Computed values

Crystal; Symmetry; System; lab value; Method; Remark; V/N [Å3/atom]
2H-barium manganese trioxide; P63/mmc; -; volume = 13.54 Å³/atom (diffraction); PBEsol; not the ground state; 13
Ge2Bi2Te5; Cm; -; -; PET-MAD-S 1.6 (machine-learned potential); -; 33
TaNb2CN2; P3m1; +1.5% biaxial strain in the (0001) plane; -; MACE-MPA-0 (machine-learned potential); -; 11
Ga4P3As; Amm2; at 6 GPa; -; GFN1-xTB (tight binding); -; 21
HfW2TiO8; Cmm2; +1.5% biaxial strain in the (001) plane; -; revPBE; -; 12
MnFeNi2P2; Pmn21; -; -; PET-OMat-S (machine-learned potential); -; 11
SnSi5C4Ge2; P3m1; +3% biaxial strain in the (10-10) plane; -; GFN1-xTB (tight binding); -; 16
La4AgCoO8; Cmmm; -; -; PBE+U; -; 15
SnPb3Se4; Cmmm; +1.5% biaxial strain in the (001) plane; -; PBE; -; 30
lead zirconate titanate 50/50 (Pb2ZrTiO6); Amm2; -; -; PBEsol; -; 14
Pt2Ni2SiGe3; Pm; +1.5% biaxial strain in the (001) plane; -; PET-OMat-S (machine-learned potential); -; 15
Cu5Zn; P-3m1; -1.2% biaxial strain in the (11-20) plane; -; MACE-MPA-0 (machine-learned potential); -; 12
Ba2CaOsO6; Fm-3m; at 12 GPa; Ba2CaOsO6 (Fm-3m) at ambient pressure: volume = 14.60 Å³/atom (diffraction); PET-OMat-S (machine-learned potential); -; 14
Ta8CN7; Pm; -1.5% uniaxial strain along [100]; -; r2SCAN; -; 13
Y2PCl3; P4/mmm; -; -; PBEsol; -; 26
cubic gallium mononitride; -; -; GaN (P63mc): volume = 11.52 Å³/atom (diffraction); vdW-DF-C09; -; 12
CdZn5O6; Cm; -3% biaxial strain in the (010) plane; -; CHGNet 0.3.0+D3(BJ) (machine-learned potential); -; 13
Fe5Pd4Pt; P4/mmm; -; -; EAM (force field); -; 13
YReFe2Si2; Cmmm; -; -; PBE; -; 15
rock salt zirconium(III) nitride; Fm-3m; at 5 GPa; ZrN (Fm-3m) at ambient pressure: volume = 11.99 Å³/atom (diffraction); SevenNet-l3i5 (machine-learned potential); -; 12
BaWO3; Pm-3m; -; -; r2SCAN+rVV10; -; 13
In2TeS; R-3m; at 4 GPa; -; PBEsol; -; 24
MgZn3Se4; P3m1; +1.5% biaxial strain in the (0001) plane; -; LDA; -; 23
elemental antimony (Sb); I41/amd; -; Sb (R-3m): volume = 29.99 Å³/atom (78 K, diffraction); PBE; -; 30
Ir3Ge7; Im-3m; -0.5% uniaxial strain along [001]; -; PET-MAD-S 1.6 (machine-learned potential); -; 17
CsRbAgAsCl6; F-43m; -; -; r2SCAN; -; 28
Ba3WS6; Fm-3m; at 6 GPa; -; PBE; -; 27
KBiHf2O6; Amm2; at 8 GPa; -; PBEsol; -; 13
Sn2SSe; P4/nmm; -; -; r2SCAN; -; 28
Ga2SeTe2; R-3m; -; -; vdW-DF-cx; -; 26
wurtzite copper monoiodide; P63mc; +0.8% uniaxial strain along [0001]; unstrained CuI (P63mc): volume = 28.51 Å³/atom (diffraction); LDA; -; 26
Th2N2BrCl; P21/m; -3% biaxial strain in the (001) plane; -; PBEsol; -; 19